First-principles data

ordered Mg0.5Zn0.5Cl2 (P2/m, no. 10) by PET-MAD-S 1.6+D3(BJ) (machine-learned potential) → volume 21 Å³ per atom
Ti2AuCu (P4mm, no. 99) by DFT (PBEsol) → volume 15 Å³ per atom
Ag2SeO4 (Fddd, no. 70) by SevenNet-l3i5 (machine-learned potential) → volume 16 Å³ per atom [lab value: volume = 14.60 Å³/atom (diffraction)]
TiMo3C2N2 (P-3m1, no. 164) by DFT (r2SCAN) → volume 10 Å³ per atom
Ge2CSi3N8 (Pm, no. 6) by DFT (LDA) → volume 10 Å³ per atom
α-LiAlO2 by PET-OMAD-S (machine-learned potential) → volume 8 Å³ per atom [lab value: LiAlO2 (P41212): volume = 10.52 Å³/atom (diffraction)]
ordered PbTe0.25Se0.75 (C2/m, no. 12) by DFT (r2SCAN) → volume 31 Å³ per atom
YF3 (Pm-3m, no. 221) by DFT (PBEsol) → volume 20 Å³ per atom [lab value: YF3 (Pnma): volume = 11.96 Å³/atom (diffraction)]